Relaxed structures from a DFT study of interstitial As in PbSe (Fm-3m)

They can include metastable forms and reference structures, such as a clean host or a free molecule. Learned potentials proposed many of the starting structures, and made any amorphous part.

A periodic cell (AsPb64Se64, atomic moments summing to 0.6 μB), relaxed in r2SCAN+rVV10 with forces of up to 0.10 eV/Å left:
129
Lattice="-12.2813 0 12.2813 0 12.2813 12.2813 -12.2813 12.2813 0" pbc="T T T"
Pb -3.05 3.063 0.013
Pb -6.119 6.125 0.035
Pb -9.213 9.197 0.187
Pb -6.128 3.065 3.105
Se -3.059 3.062 3.077
Pb -9.198 6.129 3.082
Se -6.139 6.134 3.115
Pb -3.068 6.124 3.083
Pb -12.273 9.197 3.079
Pb -15.342 12.269 3.079
Se -12.275 12.274 3.072
Pb -9.206 12.278 3.097
Pb -12.276 15.338 3.066
Se -9.186 9.2 3.187
Pb -6.145 9.205 3.187
Pb -9.203 3.074 6.14
Pb -12.261 6.138 6.142
Se -9.21 6.11 6.128
Se -3.087 6.132 6.149
Pb -15.257 9.194 6.125
Se -12.2 9.201 6.149
Se -15.331 12.28 6.15
Pb -12.256 12.271 6.138
Pb -15.352 15.344 6.147
Se -12.28 15.328 6.142
Pb -12.288 18.382 6.12
Se -6.13 3.082 6.165
Pb -6.13 6.136 6.169
Pb -9.181 9.211 6.186
Se -6.131 9.226 6.213
Pb -3.118 9.206 6.16
Pb -18.411 12.268 6.163
Se -9.195 12.258 6.159
Pb -6.136 12.293 6.19
Se -15.076 9.182 9.133
Pb -9.196 0.076 9.224
Pb -12.248 3.076 9.212
Se -9.182 3.135 9.216
Pb -15.297 6.128 9.221
Se -12.219 6.143 9.201
Se -6.101 6.143 9.241
Pb -9.174 6.159 9.213
Pb -12.162 9.213 9.186
Se -9.127 9.25 9.212
Pb -6.126 9.229 9.24
Se -3.102 9.205 9.189
Pb -0.119 9.198 9.207
Se -18.414 12.34 9.232
Pb -15.264 12.318 9.209
Se -12.247 12.298 9.212
Pb -9.161 12.297 9.214
Se -6.12 12.275 9.234
Se -15.315 15.346 9.217
Pb -18.388 15.398 9.238
Pb -12.242 15.366 9.21
Se -9.174 15.4 9.207
Pb -15.33 18.427 9.217
Se -12.239 18.43 9.195
Pb -17.96 9.48 9.65
Se -9.193 6.147 12.248
Pb -9.175 9.216 12.23
Se -12.269 3.069 12.284
Se -15.324 6.142 12.299
Pb -12.258 6.132 12.268
Pb -15.283 9.204 12.329
Se -12.293 9.213 12.289
Se -6.155 9.209 12.281
Pb -24.548 12.271 12.28
Se -21.483 12.302 12.313
Se -15.342 12.272 12.285
Pb -12.267 12.294 12.288
Se -9.198 12.296 12.286
Pb -6.12 12.283 12.3
Se -3.058 12.28 12.292
Se -6.127 15.339 12.316
Pb -21.479 15.356 12.281
Se -18.408 15.354 12.31
Pb -15.329 15.351 12.296
Se -12.265 15.355 12.282
Pb -9.19 15.366 12.28
Pb -18.406 18.437 12.3
Se -15.331 18.415 12.29
Pb -12.256 18.43 12.271
Se -9.186 18.431 12.256
Pb -15.35 21.487 12.283
Se -12.324 21.493 12.314
Pb -18.423 12.327 12.366
Se -18.491 9.197 12.508
Se -9.184 9.194 15.225
Se -12.287 6.134 15.332
Se -15.332 9.204 15.332
Pb -12.31 9.202 15.303
Pb -9.196 12.302 15.329
Se -21.483 15.328 15.342
Pb -12.274 15.346 15.349
Pb -21.496 18.385 15.326
Se -12.275 18.411 15.343
Pb -18.395 21.483 15.323
Se -15.309 21.486 15.308
Se -18.414 12.284 15.388
Pb -15.337 12.284 15.359
Se -12.271 12.272 15.356
Se -6.135 12.28 15.366
Se -15.34 15.346 15.359
Se -9.2 15.343 15.354
Pb -18.41 15.359 15.391
Se -18.418 18.417 15.386
Pb -15.346 18.418 15.364
Pb -9.464 9.286 18.13
Se -21.556 18.349 18.325
Se -18.217 21.542 18.289
Se -12.365 9.196 18.434
Se -15.347 12.278 18.429
Pb -12.299 12.305 18.434
Se -9.209 12.252 18.429
Se -12.269 15.345 18.422
Pb -21.498 15.362 18.401
Se -18.408 15.379 18.445
Pb -15.349 15.354 18.435
Se -15.36 18.407 18.43
Pb -18.427 18.427 18.453
As -20.013 20.942 20.265
Pb -21.44 18.403 21.447
Pb -15.335 12.289 21.508
Se -12.282 12.295 21.494
Se -15.307 15.334 21.5
Pb -18.367 15.397 21.534
Se -18.307 18.372 21.572
Se -21.763 21.706 21.839

A periodic cell (AsPb27Se27, charge +3), relaxed in HSE06:
55
Lattice="9.2109 0 -9.2109 0 9.2109 -9.2109 9.2109 9.2109 0" pbc="T T T"
Se 15.549 15.113 -15.547
Se 9.233 9.204 -15.356
Pb 15.42 18.368 -15.419
Se 12.533 12.485 -15.118
As 13.843 14.142 -13.825
Se 15.111 12.463 -12.545
Se 9.198 6.127 -12.287
Se 12.249 9.111 -12.266
Pb 9.203 9.222 -12.275
Se 6.1 9.296 -12.318
Se 9.089 12.245 -12.299
Pb 6.151 12.297 -12.271
Pb 12.214 18.366 -12.21
Se 12.079 15.156 -12.086
Pb 6.419 6.456 -12.001
Pb 12.028 12.061 -12.014
Se 6.118 12.244 -9.339
Pb 6.176 3.047 -9.164
Se 9.195 3.051 -9.221
Se 6.128 6.125 -9.223
Se 12.27 6.129 -9.203
Pb 3.045 6.158 -9.163
Pb 9.209 6.153 -9.209
Pb 0.001 9.208 -9.206
Se 3.063 9.21 -9.183
Pb 6.143 9.22 -9.226
Se 9.199 9.218 -9.216
Pb 12.28 9.227 -9.192
Se 15.336 9.205 -9.249
Pb 9.228 12.292 -9.197
Se 9.198 15.342 -9.21
Se 12.27 12.246 -9.089
Pb 12.006 6.444 -6.408
Pb 6.419 12.033 -6.402
Se 6.232 2.963 -6.237
Pb 9.183 3.045 -6.151
Pb 0.066 6.152 -6.152
Se 6.156 9.088 -6.171
Pb 3.085 3.085 -6.125
Pb 6.13 6.135 -6.126
Se 9.216 6.121 -6.146
Se 3.129 6.201 -6.079
Pb 3.102 9.16 -6.108
Pb 9.234 9.222 -6.139
Se 12.305 9.3 -6.119
Se 9.341 12.241 -6.15
Pb 3.084 6.145 -3.082
Se 6.07 6.198 -3.135
Pb 6.111 9.152 -3.099
Se 9.168 9.213 -3.082
Se 2.981 2.977 -2.984
Pb 0.052 3.053 -3.034
Pb 9.168 6.159 -3.034
Pb 6.162 6.153 -0.059
Pb 3.058 3.054 -0.032

A periodic cell (AsPb27Se27, charge +2, net moment 1 μB), relaxed in HSE06:
55
Lattice="9.2109 0 -9.2109 0 9.2109 -9.2109 9.2109 9.2109 0" pbc="T T T"
Se 9.16 9.164 -15.389
Pb 9.218 12.203 -15.399
Se 12.189 12.161 -15.442
Se 15.398 15.425 -15.379
As 14.206 14.34 -13.405
Se 9.368 6.109 -12.383
Se 12.278 9.204 -12.329
Pb 15.383 9.219 -12.25
Se 6.116 9.308 -12.301
Pb 9.307 9.267 -12.304
Pb 12.159 12.118 -12.263
Se 9.199 12.254 -12.331
Se 15.392 12.262 -12.253
Se 12.244 15.451 -12.231
Pb 6.666 6.599 -11.762
Se 9.16 3.047 -9.263
Se 3.035 9.171 -9.261
Se 9.161 9.171 -9.262
Se 12.236 12.238 -9.279
Se 9.166 15.327 -9.256
Pb 6.142 3.037 -9.164
Pb 9.268 6.104 -9.158
Se 12.224 6.106 -9.25
Pb 12.264 9.208 -9.203
Se 15.311 9.193 -9.23
Pb 3.029 12.208 -9.205
Pb 9.226 12.242 -9.198
Se 6.093 12.26 -9.225
Pb 12.238 15.318 -9.19
Pb 9.208 18.398 -9.218
Se 6.04 6.116 -9.056
Pb 6.122 9.272 -9.113
Pb 12.076 6.132 -6.349
Pb 6.168 12.12 -6.257
Se 3.055 6.068 -6.157
Se 9.172 6.097 -6.199
Se 12.236 9.129 -6.186
Pb 3.014 9.188 -6.201
Pb 9.219 9.204 -6.161
Se 9.145 12.23 -6.188
Pb 12.274 12.242 -6.152
Pb 9.233 15.314 -6.185
Pb 6.133 0.041 -6.148
Se 6.067 3.076 -6.125
Pb 6.091 6.111 -6.068
Se 6.092 9.196 -6.142
Pb 3.062 0.051 -3.08
Pb 0.049 3.035 -3.072
Se 3.092 3.088 -3.144
Pb 6.154 3.122 -3.056
Pb 3.142 6.112 -3.122
Pb 9.192 6.136 -3.079
Se 9.193 9.191 -3.112
Se 6.171 6.171 -3.037
Pb 6.134 6.137 -0.015

A periodic cell (AsPb27Se27, charge +1), relaxed in HSE06:
55
Lattice="9.2109 0 -9.2109 0 9.2109 -9.2109 9.2109 9.2109 0" pbc="T T T"
Se 12.176 12.148 -15.457
Se 9.165 9.16 -15.4
Pb 9.207 12.188 -15.409
Se 15.42 15.452 -15.349
As 14.25 14.389 -13.35
Se 9.456 6.063 -12.448
Pb 9.307 9.245 -12.331
Se 12.273 9.249 -12.334
Se 6.099 9.389 -12.312
Se 9.231 12.223 -12.349
Pb 12.202 12.162 -12.304
Pb 15.382 9.231 -12.245
Se 15.436 12.293 -12.213
Se 12.261 15.486 -12.207
Pb 6.728 6.628 -11.699
Se 9.153 3.04 -9.271
Se 3.022 9.174 -9.258
Se 9.155 9.188 -9.268
Se 12.219 12.224 -9.28
Se 9.149 15.324 -9.272
Pb 6.129 3.043 -9.158
Pb 9.232 6.097 -9.197
Se 12.175 6.095 -9.233
Pb 12.251 9.196 -9.219
Se 15.304 9.196 -9.224
Pb 3.023 12.199 -9.219
Se 6.074 12.231 -9.193
Pb 9.213 12.239 -9.212
Pb 12.233 15.3 -9.197
Pb 6.097 9.253 -9.11
Se 5.972 6.074 -8.973
Pb 12.097 6.083 -6.335
Se 3.057 6.058 -6.158
Se 9.194 6.083 -6.248
Se 12.234 9.121 -6.191
Pb 3.008 9.176 -6.208
Pb 9.205 9.188 -6.176
Pb 6.137 12.161 -6.21
Se 9.147 12.211 -6.205
Pb 12.27 12.222 -6.162
Pb 9.226 15.292 -6.186
Pb 6.119 0.038 -6.136
Se 6.069 3.077 -6.107
Pb 6.08 6.104 -6.065
Se 6.089 9.234 -6.144
Pb 3.07 0.055 -3.097
Pb 0.054 3.042 -3.086
Se 3.112 3.097 -3.142
Pb 3.146 6.111 -3.139
Pb 9.193 6.126 -3.092
Se 9.192 9.191 -3.118
Pb 6.16 3.125 -3.047
Se 6.216 6.21 -2.988
Pb 6.122 6.129 -0.008
Pb 9.181 9.167 -0.033

A periodic cell (AsPb27Se27, net moment 1 μB), relaxed in HSE06:
55
Lattice="9.2109 0 -9.2109 0 9.2109 -9.2109 9.2109 9.2109 0" pbc="T T T"
As 13.021 13.048 -16.111
Pb 18.384 15.387 -15.358
Pb 15.386 18.371 -15.363
Se 9.171 9.184 -15.322
Se 15.474 15.383 -15.35
Se 11.737 11.655 -14.799
Pb 12.255 6.182 -12.256
Se 6.14 9.204 -12.267
Pb 9.197 9.227 -12.294
Pb 15.319 9.202 -12.269
Se 15.32 12.28 -12.29
Pb 18.414 12.289 -12.293
Se 12.288 15.362 -12.29
Pb 15.357 15.36 -12.317
Se 9.199 6.146 -12.242
Se 12.274 9.19 -12.219
Pb 6.162 12.285 -12.247
Se 9.168 12.273 -12.216
Pb 12.301 12.321 -12.039
Se 12.312 6.19 -9.306
Pb 12.262 9.163 -9.266
Se 6.206 12.293 -9.252
Se 9.24 3.077 -9.158
Pb 9.198 6.148 -9.245
Pb 15.321 6.131 -9.223
Se 6.169 6.153 -9.206
Se 3.085 9.214 -9.172
Pb 6.145 9.2 -9.24
Se 9.222 9.21 -9.182
Se 15.377 9.211 -9.211
Pb 18.378 9.198 -9.208
Pb 9.155 12.283 -9.247
Pb 15.318 12.279 -9.193
Pb 12.261 15.325 -9.215
Se 9.234 15.37 -9.194
Se 12.333 12.288 -9.12
Se 6.057 3.052 -6.158
Pb 8.971 3.1 -6.168
Se 3.149 5.992 -6.198
Pb 6.113 6.109 -6.165
Pb 3.128 8.911 -6.231
Se 9.219 6.153 -6.113
Se 6.114 9.199 -6.125
Pb 9.185 9.235 -6.146
Se 12.269 9.237 -6.103
Pb 6.377 12.226 -6.064
Pb 12.276 12.227 -6.141
Se 9.337 12.303 -6.082
Pb 12.11 6.353 -6.011
Se 3.04 3.097 -3.189
Pb 3.054 0.024 -3.079
Se 6.147 6.149 -3.059
Pb 9.155 6.153 -3.044
Se 9.215 9.207 -3.048
Pb 2.962 3.006 -0.25

A periodic cell (AsPb27Se27, charge -1), relaxed in HSE06:
55
Lattice="9.2109 0 -9.2109 0 9.2109 -9.2109 9.2109 9.2109 0" pbc="T T T"
Pb 9.193 9.199 -18.389
As 13.009 12.961 -16.062
Se 15.452 15.386 -15.371
Pb 18.39 15.383 -15.359
Pb 15.366 18.357 -15.368
Se 9.154 9.179 -15.312
Se 11.615 11.683 -14.716
Pb 12.25 6.169 -12.276
Se 6.136 9.193 -12.279
Pb 9.211 9.228 -12.294
Pb 15.316 9.194 -12.28
Pb 6.138 12.278 -12.268
Se 15.314 12.278 -12.32
Pb 15.328 15.347 -12.349
Se 12.284 15.38 -12.266
Se 9.188 6.163 -12.226
Se 12.269 9.184 -12.202
Se 9.148 12.28 -12.187
Pb 12.305 12.336 -12.034
Se 12.328 6.204 -9.282
Se 6.234 12.301 -9.286
Pb 9.209 6.144 -9.23
Se 6.186 6.16 -9.229
Se 3.094 9.181 -9.211
Pb 6.158 9.192 -9.249
Se 9.234 9.207 -9.177
Pb 12.277 9.165 -9.239
Se 15.397 9.199 -9.233
Pb 9.178 12.279 -9.233
Pb 15.335 12.258 -9.218
Pb 12.27 15.32 -9.206
Se 9.246 15.384 -9.186
Se 9.259 3.086 -9.133
Se 12.355 12.299 -9.115
Se 6.031 3.053 -6.188
Pb 8.93 3.125 -6.17
Se 3.102 6.094 -6.156
Pb 6.086 6.091 -6.192
Pb 3.174 8.998 -6.241
Se 9.171 6.172 -6.101
Pb 12.127 6.29 -6.081
Se 6.174 9.151 -6.134
Pb 9.24 9.236 -6.121
Se 12.282 9.278 -6.102
Pb 6.352 12.166 -6.101
Se 9.335 12.305 -6.068
Pb 12.268 12.258 -6.137
Se 3.045 3.1 -3.182
Pb 0.012 3.085 -3.093
Se 6.143 6.155 -3.07
Pb 9.159 6.152 -3.056
Pb 12.263 9.236 -3.113
Se 9.201 9.212 -3.032
Pb 2.996 2.977 -0.197
Pb 6.111 6.118 -0.02

A periodic cell (AsPb27Se27, charge +1, net moment 2 μB), relaxed in HSE06:
55
Lattice="9.2109 0 -9.2109 0 9.2109 -9.2109 9.2109 9.2109 0" pbc="T T T"
Pb 6.146 9.209 -15.351
Se 9.251 9.184 -15.358
Se 15.379 15.312 -15.317
Se 12.04 12.529 -15.11
Pb 15.74 12.445 -15.007
Se 9.225 6.119 -12.284
Pb 9.209 9.183 -12.287
Se 12.296 9.187 -12.314
Pb 6.179 12.259 -12.28
Se 9.226 12.274 -12.292
Se 12.292 15.336 -12.294
Pb 12.273 18.361 -12.288
Pb 6.139 6.183 -12.23
Se 6.153 9.178 -12.249
Pb 12.286 12.249 -12.169
Se 15.352 12.253 -12.187
Pb 11.935 3.216 -9.594
Se 3.003 9.092 -9.297
Se 6.25 12.318 -9.319
Pb 9.21 12.257 -9.253
Pb 12.233 15.387 -9.271
Se 9.115 3.042 -9.205
Se 12.255 6.086 -9.233
Pb 15.337 6.138 -9.215
Se 6.122 6.162 -9.188
Pb 9.146 6.178 -9.227
Pb 6.127 9.164 -9.21
Se 9.182 9.175 -9.217
Pb 12.268 9.2 -9.227
Se 15.314 9.198 -9.172
Se 12.277 12.21 -9.196
Se 9.193 15.326 -9.212
Pb 9.19 18.359 -9.239
Pb 15.281 12.265 -9.142
As 4.414 11.638 -7.477
Pb 3.144 3.081 -6.212
Pb 0.041 6.186 -6.157
Se 3.096 6.212 -6.159
Pb 12.291 6.259 -6.166
Se 12.331 9.277 -6.183
Se 9.342 12.257 -6.151
Se 6.13 3.008 -6.133
Pb 9.097 3.036 -6.149
Se 9.232 6.121 -6.14
Pb 6.186 6.181 -6.111
Pb 3.063 9.126 -6.147
Se 6.237 9.099 -6.073
Pb 9.21 9.146 -6.142
Se 3.088 3.054 -3.198
Pb 9.211 6.122 -3.089
Pb 3.07 6.186 -3.123
Pb 6.16 9.148 -3.062
Se 9.223 9.195 -3.075
Pb 9.223 12.255 -3.082
Se 6.153 6.115 -3.048

A periodic cell (AsPb27Se27, charge +3), relaxed in DD-RSH-CAM:
55
Lattice="9.2109 0 -9.2109 0 9.2109 -9.2109 9.2109 9.2109 0" pbc="T T T"
Se 15.544 15.126 -15.542
Se 9.233 9.203 -15.355
Pb 9.203 12.256 -15.363
Pb 15.415 18.362 -15.416
Se 12.519 12.472 -15.13
As 13.845 14.165 -13.819
Se 15.124 12.449 -12.53
Se 9.203 6.122 -12.29
Se 12.251 9.108 -12.268
Pb 9.203 9.222 -12.276
Se 6.097 9.297 -12.321
Se 9.091 12.244 -12.301
Pb 12.218 18.364 -12.216
Se 12.086 15.165 -12.093
Pb 6.419 6.456 -12.002
Pb 12.036 12.059 -12.021
Se 6.117 12.243 -9.336
Pb 6.173 3.047 -9.181
Se 9.195 3.05 -9.221
Se 6.125 6.121 -9.22
Pb 9.21 6.15 -9.208
Se 12.273 6.125 -9.205
Pb 3.048 6.155 -9.154
Pb 0 9.208 -9.207
Se 3.065 9.21 -9.184
Pb 6.141 9.22 -9.225
Se 9.199 9.218 -9.217
Pb 12.279 9.226 -9.194
Se 15.336 9.205 -9.249
Pb 9.225 12.292 -9.199
Se 9.199 15.342 -9.211
Se 12.271 12.246 -9.091
Pb 12.009 6.439 -6.406
Pb 6.411 12.032 -6.393
Se 6.232 2.96 -6.236
Pb 0.072 6.15 -6.151
Se 6.154 9.086 -6.169
Pb 3.096 3.095 -6.115
Pb 6.135 6.123 -6.129
Se 9.214 6.118 -6.143
Se 3.128 6.203 -6.082
Pb 3.1 9.183 -6.112
Pb 9.231 9.22 -6.14
Se 12.307 9.3 -6.117
Se 9.339 12.24 -6.148
Pb 6.141 3.096 -3.07
Pb 3.082 6.134 -3.077
Se 6.074 6.2 -3.132
Pb 6.111 9.173 -3.099
Se 9.169 9.212 -3.083
Se 2.982 2.975 -2.984
Pb 0.036 3.052 -3.037
Pb 9.158 6.157 -3.04
Pb 6.157 6.151 -0.065
Pb 3.058 3.053 -0.012

A periodic cell (AsPb27Se27, charge +2, net moment 1 μB), relaxed in DD-RSH-CAM:
55
Lattice="9.2109 0 -9.2109 0 9.2109 -9.2109 9.2109 9.2109 0" pbc="T T T"
Se 9.159 9.162 -15.387
Pb 9.212 12.206 -15.398
Se 12.187 12.156 -15.444
Se 15.402 15.43 -15.378
As 14.196 14.339 -13.413
Se 9.379 6.108 -12.389
Se 12.282 9.201 -12.331
Pb 15.382 9.22 -12.251
Se 6.115 9.314 -12.301
Pb 9.304 9.263 -12.305
Pb 12.167 12.125 -12.269
Se 9.199 12.254 -12.33
Se 15.396 12.262 -12.25
Se 12.245 15.457 -12.227
Pb 6.668 6.594 -11.76
Se 9.161 3.046 -9.262
Se 12.224 6.106 -9.252
Se 3.037 9.17 -9.263
Se 9.162 9.171 -9.262
Se 12.238 12.237 -9.28
Se 9.166 15.328 -9.257
Pb 6.141 3.039 -9.164
Pb 9.262 6.103 -9.164
Pb 12.265 9.206 -9.207
Se 15.312 9.193 -9.228
Pb 3.03 12.211 -9.21
Pb 9.224 12.245 -9.2
Se 6.094 12.26 -9.225
Pb 12.236 15.316 -9.19
Pb 9.208 18.398 -9.218
Pb 6.12 9.269 -9.115
Se 6.034 6.116 -9.045
Pb 12.08 6.127 -6.345
Se 3.055 6.068 -6.157
Se 9.171 6.098 -6.2
Se 12.237 9.128 -6.185
Pb 3.014 9.182 -6.202
Pb 9.215 9.201 -6.16
Pb 6.161 12.127 -6.25
Se 9.144 12.229 -6.186
Pb 12.271 12.241 -6.155
Pb 9.233 15.311 -6.186
Pb 6.131 0.042 -6.147
Se 6.067 3.076 -6.123
Pb 6.094 6.113 -6.064
Se 6.09 9.194 -6.138
Pb 3.063 0.053 -3.082
Pb 0.049 3.037 -3.073
Se 3.093 3.087 -3.144
Pb 6.155 3.124 -3.054
Pb 3.147 6.114 -3.119
Pb 9.194 6.133 -3.083
Se 9.194 9.19 -3.111
Se 6.175 6.174 -3.033
Pb 6.131 6.135 -0.012

A periodic cell (AsPb27Se27, charge +1), relaxed in DD-RSH-CAM:
55
Lattice="9.2109 0 -9.2109 0 9.2109 -9.2109 9.2109 9.2109 0" pbc="T T T"
Se 12.177 12.147 -15.457
Se 9.163 9.16 -15.4
Pb 9.204 12.19 -15.409
Se 15.425 15.455 -15.345
As 14.237 14.38 -13.363
Se 9.457 6.061 -12.452
Pb 9.302 9.24 -12.329
Se 12.276 9.247 -12.336
Se 6.098 9.396 -12.312
Se 9.229 12.222 -12.348
Pb 12.206 12.169 -12.306
Pb 15.382 9.233 -12.246
Se 15.438 12.294 -12.21
Se 12.266 15.49 -12.202
Pb 6.731 6.629 -11.697
Se 9.154 3.038 -9.27
Se 3.023 9.174 -9.26
Se 9.158 9.192 -9.266
Se 12.221 12.223 -9.279
Se 9.15 15.324 -9.271
Pb 6.129 3.042 -9.158
Pb 9.225 6.098 -9.203
Se 12.178 6.094 -9.238
Pb 15.331 6.128 -9.215
Pb 12.251 9.193 -9.221
Se 15.305 9.197 -9.223
Pb 3.023 12.201 -9.222
Se 6.075 12.23 -9.195
Pb 9.211 12.24 -9.214
Pb 12.228 15.299 -9.197
Pb 6.099 9.248 -9.114
Se 5.968 6.071 -8.972
Pb 12.101 6.082 -6.332
Se 3.058 6.058 -6.157
Se 9.189 6.082 -6.246
Se 12.235 9.121 -6.19
Pb 3.008 9.172 -6.208
Pb 9.203 9.185 -6.176
Pb 6.134 12.168 -6.206
Se 9.148 12.21 -6.204
Pb 12.267 12.219 -6.164
Pb 9.226 15.291 -6.191
Pb 6.117 0.038 -6.138
Se 6.069 3.077 -6.106
Pb 6.084 6.106 -6.06
Se 6.087 9.232 -6.14
Pb 3.068 0.056 -3.099
Pb 0.054 3.04 -3.086
Se 3.114 3.098 -3.142
Pb 3.151 6.114 -3.135
Pb 9.196 6.124 -3.095
Se 9.193 9.191 -3.118
Pb 6.163 3.131 -3.045
Se 6.217 6.211 -2.988
Pb 9.18 9.167 -0.034

A periodic cell (AsPb27Se27, net moment 1 μB), relaxed in DD-RSH-CAM:
55
Lattice="9.2109 0 -9.2109 0 9.2109 -9.2109 9.2109 9.2109 0" pbc="T T T"
As 13.025 13.05 -16.115
Pb 9.179 6.177 -15.356
Se 15.469 15.379 -15.352
Pb 15.381 18.373 -15.363
Se 9.172 9.187 -15.322
Se 11.74 11.65 -14.801
Pb 12.255 6.183 -12.261
Se 6.139 9.203 -12.268
Pb 9.196 9.226 -12.291
Pb 15.321 9.2 -12.268
Pb 6.162 12.285 -12.25
Se 15.322 12.279 -12.287
Pb 18.412 12.29 -12.289
Se 12.286 15.364 -12.286
Pb 15.357 15.361 -12.315
Se 9.197 6.146 -12.243
Se 12.273 9.194 -12.222
Se 9.171 12.272 -12.22
Pb 12.302 12.323 -12.04
Se 12.311 6.184 -9.301
Pb 12.263 9.165 -9.261
Se 9.235 3.076 -9.16
Pb 9.2 6.148 -9.242
Pb 15.324 6.133 -9.223
Se 6.167 6.153 -9.207
Se 3.083 9.211 -9.174
Pb 6.144 9.2 -9.238
Se 9.222 9.21 -9.183
Se 15.376 9.21 -9.211
Pb 18.38 9.197 -9.207
Se 6.202 12.293 -9.249
Pb 9.16 12.284 -9.245
Pb 15.321 12.279 -9.194
Pb 12.262 15.327 -9.217
Se 9.233 15.369 -9.194
Se 12.328 12.286 -9.116
Se 6.052 3.052 -6.155
Pb 8.971 3.1 -6.168
Se 3.144 5.987 -6.194
Pb 6.117 6.111 -6.163
Pb 3.126 8.908 -6.228
Se 9.212 6.154 -6.113
Se 6.116 9.197 -6.125
Pb 9.186 9.232 -6.145
Se 12.271 9.249 -6.106
Pb 6.382 12.222 -6.062
Pb 12.275 12.227 -6.141
Se 9.333 12.306 -6.088
Pb 12.115 6.356 -6.017
Se 3.045 3.1 -3.188
Pb 3.055 0.023 -3.078
Se 6.144 6.148 -3.061
Pb 9.158 6.152 -3.045
Se 9.214 9.207 -3.05
Pb 2.961 3.001 -0.254

A periodic cell (AsPb27Se27, charge -1), relaxed in DD-RSH-CAM:
55
Lattice="9.2109 0 -9.2109 0 9.2109 -9.2109 9.2109 9.2109 0" pbc="T T T"
Pb 9.194 9.2 -18.389
As 13.013 12.967 -16.065
Pb 9.184 6.173 -15.357
Se 15.45 15.381 -15.374
Pb 15.365 18.359 -15.369
Se 9.157 9.183 -15.311
Se 11.62 11.684 -14.723
Pb 12.25 6.171 -12.28
Se 6.134 9.192 -12.281
Pb 9.209 9.226 -12.291
Pb 15.316 9.194 -12.28
Pb 6.137 12.278 -12.272
Se 15.316 12.277 -12.317
Pb 15.328 15.347 -12.348
Se 12.282 15.385 -12.264
Se 9.185 6.165 -12.226
Se 12.266 9.189 -12.206
Se 9.151 12.279 -12.191
Pb 12.305 12.339 -12.03
Se 12.329 6.199 -9.281
Se 6.23 12.301 -9.283
Pb 9.211 6.145 -9.228
Se 6.186 6.161 -9.232
Se 3.093 9.176 -9.214
Pb 6.158 9.193 -9.248
Se 9.235 9.205 -9.177
Pb 12.279 9.167 -9.237
Se 15.397 9.197 -9.234
Pb 9.183 12.281 -9.229
Pb 15.338 12.258 -9.219
Pb 12.272 15.32 -9.208
Se 9.245 15.385 -9.186
Se 9.256 3.086 -9.137
Se 12.353 12.294 -9.114
Se 6.027 3.049 -6.185
Pb 8.926 3.127 -6.168
Se 3.1 6.088 -6.155
Pb 6.088 6.09 -6.191
Pb 3.171 8.993 -6.238
Se 9.166 6.178 -6.101
Pb 12.126 6.301 -6.08
Se 6.177 9.144 -6.134
Pb 9.235 9.235 -6.12
Se 12.283 9.275 -6.103
Pb 6.364 12.16 -6.098
Se 9.334 12.309 -6.071
Pb 12.27 12.259 -6.139
Se 3.045 3.104 -3.179
Pb 0.007 3.087 -3.087
Se 6.141 6.156 -3.074
Pb 9.16 6.152 -3.055
Pb 12.263 9.234 -3.106
Se 9.2 9.211 -3.031
Pb 2.993 2.973 -0.209
Pb 6.115 6.12 -0.022

A periodic cell (AsPb27Se27, charge +1), relaxed in DD-RSH-CAM:
55
Lattice="9.2109 0 -9.2109 0 9.2109 -9.2109 9.2109 9.2109 0" pbc="T T T"
Se 9.252 9.183 -15.359
Pb 6.151 9.208 -15.347
Se 15.378 15.315 -15.317
Se 12.046 12.539 -15.114
Pb 15.739 12.441 -15.006
Se 9.225 6.119 -12.285
Pb 9.21 9.185 -12.288
Se 12.296 9.186 -12.315
Pb 6.177 12.257 -12.281
Se 9.226 12.276 -12.292
Se 12.292 15.333 -12.296
Pb 12.274 18.363 -12.293
Pb 6.139 6.179 -12.229
Se 6.152 9.178 -12.249
Pb 12.286 12.249 -12.172
Se 15.351 12.252 -12.18
Pb 11.934 3.211 -9.594
Se 2.999 9.091 -9.301
Se 6.241 12.323 -9.31
Pb 9.21 12.255 -9.251
Pb 12.233 15.38 -9.27
Se 9.106 3.042 -9.204
Se 12.254 6.089 -9.233
Pb 15.335 6.142 -9.212
Se 6.119 6.161 -9.186
Pb 9.146 6.175 -9.226
Pb 6.122 9.167 -9.204
Se 9.18 9.175 -9.217
Pb 12.264 9.198 -9.23
Se 15.311 9.2 -9.17
Se 12.27 12.213 -9.199
Se 9.191 15.324 -9.212
Pb 9.187 18.361 -9.238
Pb 15.279 12.268 -9.14
As 4.416 11.627 -7.479
Pb 3.146 3.089 -6.213
Pb 0.042 6.182 -6.157
Se 3.098 6.21 -6.163
Pb 12.293 6.264 -6.167
Pb 3.07 9.137 -6.153
Se 12.332 9.281 -6.184
Se 9.348 12.255 -6.155
Se 6.134 3.011 -6.127
Pb 9.101 3.035 -6.149
Se 9.234 6.119 -6.141
Pb 6.185 6.175 -6.109
Se 6.24 9.099 -6.07
Pb 9.215 9.148 -6.142
Se 3.092 3.053 -3.204
Pb 9.212 6.123 -3.088
Pb 3.071 6.182 -3.123
Pb 6.16 9.15 -3.058
Se 9.223 9.195 -3.075
Pb 9.224 12.254 -3.083
Se 6.152 6.114 -3.047
